First-principles data

wurtzite copper(I) iodide, +1.6% uniaxial strain along [0001]
functional: GGA-PBE
cell length a: 4.271 angstrom
unit cell dimension c: 7.171 angstrom
crystal density: 5.584 g/cc
average nearest-neighbour interatomic distance: 2.639 angstrom
shortest I–neighbor distance in the first coordination shell: 2.639 angstrom
first-shell I bond distance (max.): 2.646 angstrom
experimental value: unstrained CuI (marshite, F-43m): density = 5.62 g/cm³ (298 K); unstrained CuI (wurtzite, P63mc): a = 4.31 Å (298 K)

silver(III) oxide (space group Fdd2), -1% uniaxial strain along [001]
functional: GGA-PBEsol
cell length a: 10.46 angstrom
cell length b: 12.87 angstrom
unit cell dimension c: 3.647 angstrom
crystal density: 7.136 g/cc
average nearest-neighbour interatomic distance: 1.978 angstrom
shortest Ag–neighbor distance in the first coordination shell: 1.956 angstrom
experimental value: Ag2O3 (Fdd2): a = 10.49, b = 12.869, c = 3.664 Å (diffraction, on the paper's own axes); unstrained Ag2O3 (Fdd2): density = 7.084 g/cm³

ordered Mg0.5Cd0.25Zn0.25O (space group Pm)
functional: r²SCAN
volume per atom: 12.8 A^3/atom

La2Co3 (space group Cmce), +2.4% uniaxial strain along [001], other dimensions held
functional: GGA-PBEsol
magnetic moment per atom: 0.37 μB/atom

KGaSiO4 (space group P63)
functional: GGA-PBEsol
volume per atom: 14.8 A^3/atom

TiNbO4 (space group Cmmm)
functional: GGA-PBEsol
crystal density: 5.144 g/cc
average nearest-neighbour interatomic distance: 1.982 angstrom
cell length a: 6.620 angstrom
cell length b: 6.754 angstrom
unit cell dimension c: 2.956 angstrom
average nearest-neighbor distance at the 6-coordinate Ti site: 1.976 angstrom

Zn4HfSnO8 (space group P2/m)
functional: GGA-PBE
average nearest-neighbor distance at the 6-coordinate Zn site: 2.347 angstrom

Zn2SnGeO6 (space group R3)
functional: MACE-MPA-0 (machine-learned potential)
volume per atom: 10.8 A^3/atom